Simulation summary

copper silver sulfide (AgCuS) (space group No. 63) by DFT (LDA) -> formation energy -0.14 eV per atom
tetragonal strontium tin oxide (space group No. 140) by rigid-ion Morse (force field) -> volume 13.4 Å3/atom; vs measured: SrSnO3 (Pnma): volume 13.07 Å³/atom (diffraction)
AuBe (space group P213) by PET-MAD-S 1.6 (machine-learned potential) -> formation energy -0.13 eV per atom
V6AlSiC4 (space group P-6m2) by PET-OMat-S (machine-learned potential) -> bulk modulus B_0 199 GPa
B2NP (space group No. 160) by PET-OMAD-S (machine-learned potential) -> bulk modulus B_0 220 GPa
Al2AsGa3Sb4 (space group No. 8) by DFT-PBEsol -> a-axis length 14.16 Å, b-axis length 4.283 Å, lattice constant c 10.46 Å, mass density 4.965 g cm⁻³, average nearest-neighbor distance 2.578 Å, conventional unit cell angle β 119.6 °
Al3AsIn5P7 (space group No. 8), +1.5% biaxial strain in the (001) plane by GFN1-xTB (tight binding) -> volume 24.6 Å3/atom
CrFeBSb (space group Pmn21) by DFT-PBE (remark: doubtful) -> near-Fermi-level density of states (DOS, window half-width ≈ 0.2 eV) 0.685 states/eV per atom